DFT results

formula  space group  case  expt.  theory  remark  result
HgMg$_2$SeTe$_2$  I$\bar{4}$m2  neutral Mg on the Hg site, biaxially strained by +2.4% in the (001) plane (ordered-cell indices), supercell of 30 atoms  -  DFT (r2SCAN)  -  calculated largest spacing between adjacent energy levels near the Fermi level 1.491 eV; calculated energy separation between the highest filled and lowest empty states 1.491 eV
InN$_4$Sc$_2$Y  I$\bar{4}$m2  Ti substituting for Sc (site 2 of 2), doped with 25% titanium  -  HSEsol  doubtful: the moment doesn't fit the electron count, so bands are partly filled on this k-mesh  calculated largest spacing between adjacent energy levels near the Fermi level 0.549 eV; calculated energy separation between the highest filled and lowest empty states 0.000 eV; cell spin magnetic moment 0.667 Bohr magnetons; max. atomic spin moment m$_s$ 0.439 Bohr magnetons
MgS$_6$Zn$_5$  Cm  -  -  B3LYP  -  calculated largest spacing between adjacent energy levels near the Fermi level 3.840 eV; calculated energy separation between the highest filled and lowest empty states 3.840 eV
hexagonal lanthanum(III) oxide  -  neutral interstitial Cu, +2% biaxial strain in the (0001) plane, 30-atom supercell  undoped La2O3 (P-3m1): band gap = 5.4 eV (single crystal, optical absorption edge)  hybrid DFT (HSE06)  -  calculated largest spacing between adjacent energy levels near the Fermi level 2.784 eV; calculated energy separation between the highest filled and lowest empty states 0.930 eV; max. atomic spin moment m$_s$ 0.193 Bohr magnetons
boron nitride  P$\bar{6}$m2  -  optical gap = 6.04 eV (deep-UV cryogenic micro-photoluminescence of the exciton)  HSE06@PBE  -  calculated largest spacing between adjacent energy levels near the Fermi level 5.632 eV; calculated energy separation between the highest filled and lowest empty states 5.632 eV
GaInN$_2$  R3m  S substituting for N (next to 1 Ga and 3 In), doped with 7.14% sulfur  In0.5Ga0.5N (alloy, wurtzite, P63mc): band gap = 1.75 eV (film, 295 K, optical absorption)  RPBE  -  calculated largest spacing between adjacent energy levels near the Fermi level 0.301 eV; calculated energy separation between the highest filled and lowest empty states 0.000 eV
HfSnGe2O8  Cmm2  -  -  DFT (PBEsol)  -  calculated largest spacing between adjacent energy levels near the Fermi level 1.790 eV; calculated energy separation between the highest filled and lowest empty states 1.790 eV
ZrO2  P42/nmc  neutral O vacancy, 24-atom cell  undoped ZrO2 (tetragonal, P42/nmc): band gap = 5.8 eV  HSE03  -  calculated largest spacing between adjacent energy levels near the Fermi level 3.495 eV; calculated energy separation between the highest filled and lowest empty states 1.739 eV
Bi$_2$BrI$_5$  Cm  -  -  HSE06@PBE  -  calculated largest spacing between adjacent energy levels near the Fermi level 3.127 eV; calculated energy separation between the highest filled and lowest empty states 3.127 eV
cassiterite (stannic oxide)  -  -  band gap = 3.5 eV (rutile)  PBE0@PBE  -  calculated largest spacing between adjacent energy levels near the Fermi level 3.067 eV; calculated energy separation between the highest filled and lowest empty states 3.067 eV
Al4As3Sb  Cm  under +1.2% of biaxial strain in the (10-10) plane (on the ordered crystal's own axes)  -  hybrid DFT (HSE06)  -  calculated largest spacing between adjacent energy levels near the Fermi level 1.170 eV; calculated energy separation between the highest filled and lowest empty states 1.170 eV
BiSb3Te6  -  sheet  -  HSE06@PBE  -  calculated largest spacing between adjacent energy levels near the Fermi level 1.127 eV; calculated energy separation between the highest filled and lowest empty states 1.127 eV
Sn3SiC4  P-43m  neutral C vacancy, 32-atom cell  -  PBE+D3  doubtful: the moment doesn't fit the electron count, so bands are partly filled on this k-mesh  calculated largest spacing between adjacent energy levels near the Fermi level 0.885 eV; calculated energy separation between the highest filled and lowest empty states 0.000 eV
Cd2MgZnTe4  I-4  -  -  hybrid DFT (HSE06)  -  calculated largest spacing between adjacent energy levels near the Fermi level 1.881 eV; calculated energy separation between the highest filled and lowest empty states 1.881 eV
Ba$_2$O$_6$SrW  R$\bar{3}$  neutral W on the Ba site, 30-atom simulation cell  -  HSE06@PBE  -  calculated largest spacing between adjacent energy levels near the Fermi level 2.089 eV; calculated energy separation between the highest filled and lowest empty states 1.430 eV; cell spin magnetic moment 2 Bohr magnetons; max. atomic spin moment m$_s$ 1.238 Bohr magnetons
CN$_7$Si$_6$  P1  short dopant–dopant distance  -  PBEsol0  -  calculated largest spacing between adjacent energy levels near the Fermi level 2.918 eV; calculated energy separation between the highest filled and lowest empty states 2.829 eV; max. atomic spin moment m$_s$ 0.430 Bohr magnetons
Ag$_3$CuI$_4$  P$\bar{4}$3m  neutral interstitial O, 32-atom simulation cell  -  DFT (r2SCAN)  -  calculated largest spacing between adjacent energy levels near the Fermi level 1.273 eV; calculated energy separation between the highest filled and lowest empty states 1.273 eV
Mo$_3$Te$_8$W  P$\bar{6}$m2  Se substituting for Te (site 2 of 4), 1 of 24 replaced  -  hybrid DFT (HSE06)  -  calculated largest spacing between adjacent energy levels near the Fermi level 1.091 eV; calculated energy separation between the highest filled and lowest empty states 1.091 eV
reidite (zirconium orthosilicate)  -  neutral Zr vacancy, 24-atom simulation cell  undoped ZrSiO4 (amorphous): band gap = 6.0 eV  LAK  -  calculated largest spacing between adjacent energy levels near the Fermi level 3.070 eV; calculated energy separation between the highest filled and lowest empty states 0.000 eV
HfS$_5$SeSn$_2$  P3m1  neutral Hf on the Sn site (next to 6 S), 36-atom simulation cell  -  PBE+D3(BJ)  -  calculated largest spacing between adjacent energy levels near the Fermi level 0.224 eV; calculated energy separation between the highest filled and lowest empty states 0.224 eV
2H-silicon carbide  -  -  band gap = 3.2 eV (2H)  GFN1-xTB (tight binding)  -  calculated largest spacing between adjacent energy levels near the Fermi level 2.686 eV; calculated energy separation between the highest filled and lowest empty states 2.686 eV
O$_6$Sr$_2$TiZr  I4/m  neutral Sr vacancy, 40-atom simulation cell  -  DFT (PBEsol)  -  calculated largest spacing between adjacent energy levels near the Fermi level 2.773 eV; calculated energy separation between the highest filled and lowest empty states 0.000 eV
H$_3$LiMg  R3c  neutral Li on the Mg site, 70-atom simulation cell  -  DFT (r2SCAN)  -  calculated largest spacing between adjacent energy levels near the Fermi level 4.470 eV; calculated energy separation between the highest filled and lowest empty states 0.000 eV
Ge$_3$Si$_5$  P$\bar{4}$3m  -  -  DFT (LDA)  -  calculated largest spacing between adjacent energy levels near the Fermi level 0.484 eV; calculated energy separation between the highest filled and lowest empty states 0.484 eV